First-principles data

| compound | symmetry | case | measured | theory | result |
|---|---|---|---|---|---|
| HfRh<sub>2</sub>Al<sub>5</sub> | I4/mmm | neutral aluminum self-interstitial, supercell of 40 atoms | - | HSE06 | density of states N(E) averaged over approximately E<sub>F</sub> ± 0.4 eV 0.261 states/eV per atom |
| CuAu-type NiPt | - | - | Ni0.5Pt0.5 (alloy, Fm-3m): ordered moment = 0.28 μB (for Ni, magnetic diffuse neutron scattering) | r2SCAN+rVV10 | density of states N(E) averaged over approximately E<sub>F</sub> ± 0.4 eV 1.028 states/eV per atom; spin polarization near E<sub>F</sub> -60.18 %; largest atomic spin magnetic moment 0.966 μ_B |
| YRhAu<sub>2</sub> | I4/mmm | neutral rhodium self-interstitial, supercell of 36 atoms | - | N12 | density of states N(E) averaged over approximately E<sub>F</sub> ± 0.4 eV 0.446 states/eV per atom |
| Pd<sub>2</sub>Au | I4/mmm | neutral gold-on-palladium antisite defect, supercell of 27 atoms | - | r2SCAN | density of states N(E) averaged over approximately E<sub>F</sub> ± 0.4 eV 1.077 states/eV per atom |